Calculated properties

* cubic cesium hexabromotungstate(IV) (Cs₂WBr₆) [Fm-3m, no. 225]: r2SCAN average volume per atom 34.7 Å³ per atom; vs measured: volume = 34.34 Å³/atom (diffraction)
* ZrTi2N3 [P-62c]: MACE-MPA-0 (machine-learned potential) average volume per atom 11.6 Å³ per atom
* Ag9Cu [P4/m]: EAM (force field) average volume per atom 16.6 Å³ per atom
* orthorhombic Bi2 Hf1 Sb1 [Cmc2₁, no. 36]: PBEsol average volume per atom 25.9 Å³ per atom
* orthorhombic Al2 Cu2 Fe1 In2 [F222, no. 22]: r2SCAN average volume per atom 16.2 Å³ per atom
* rhombohedral Co1 Pt4 [R-3m, no. 166]: PBEsol average volume per atom 14.3 Å³ per atom
* tetragonal Ca1 Cu1 Ge2 Pt1 [I-4m2, no. 119]: r2SCAN average volume per atom 18.1 Å³ per atom
* TiTe2 [R-3m]: rVV10 average volume per atom 28.8 Å³ per atom; vs measured: TiTe2 (P-3m1): volume = 26.76 Å³/atom (diffraction)
* Tl2CdGeSe4 [I-42m]: PBEsol average volume per atom 26.3 Å³ per atom
* tetragonal Al1 Au2 Ti5 [I4/mmm, no. 139]: PBEsol average volume per atom 16.2 Å³ per atom
* tetragonal Ge2 Te2 Ti1 Zr1 [P4mm, no. 99]: PBEsol average volume per atom 19.9 Å³ per atom
* monoclinic ordered In₀.₅Ga₀.₅S [C2/m, no. 12]: MACE-MPA-0+D3(BJ) (machine-learned potential) average volume per atom 24.8 Å³ per atom
* monoclinic Ba1 S1 Se1 Zn1 [P2/m, no. 10]: MACE-MPA-0 (machine-learned potential) average volume per atom 34.9 Å³ per atom
* triclinic Al2 Br2 I4 Sn1 [P1, no. 1]: rev-vdW-DF2 average volume per atom 38.0 Å³ per atom
* orthorhombic Al2 Ga2 Rh3 Ru1 Ta4 [Imm2, no. 44]: SevenNet-l3i5 (machine-learned potential) average volume per atom 15.7 Å³ per atom
* monoclinic Ba8 Pd2 Pt3 [C2/m, no. 12]: r2SCAN average volume per atom 40.6 Å³ per atom
* rhombohedral ordered CdS₀.₄Se₀.₆ [R3m, no. 160]: r2SCAN average volume per atom 27.4 Å³ per atom
* orthorhombic Ca1 Lu2 O4 [Cmcm, no. 63]: PBEsol average volume per atom 13.2 Å³ per atom; vs measured: Ca1 Lu2 O4 (Pnma): volume = 13.29 Å³/atom (diffraction)
* monoclinic Hf1 Pt4 S4 Se6 [Cm, no. 8]: MACE-MPA-0+D3(BJ) (machine-learned potential) average volume per atom 21.1 Å³ per atom
* InGa3Se3S [Pm]: PET-OMat-S+D3(BJ) (machine-learned potential) average volume per atom 24.9 Å³ per atom
* monoclinic Na1 O8 P3 [C2/m, no. 12]: SevenNet-0+D3(BJ) (machine-learned potential) (remark: doubtful: it relaxed to a cell whose proportions differ from the given one's by over 8%) average volume per atom 10.7 Å³ per atom
* orthorhombic Hf1 Sc1 Zr6 [Amm2, no. 38]: PBEsol average volume per atom 22.4 Å³ per atom
* monoclinic Ag1 La2 O1 P2 [C2/m, no. 12]: r²SCAN+D3(BJ) average volume per atom 20.8 Å³ per atom
* monoclinic Ag2 Cu2 La1 Si2 [P2/m, no. 10]: PBEsol average volume per atom 16.9 Å³ per atom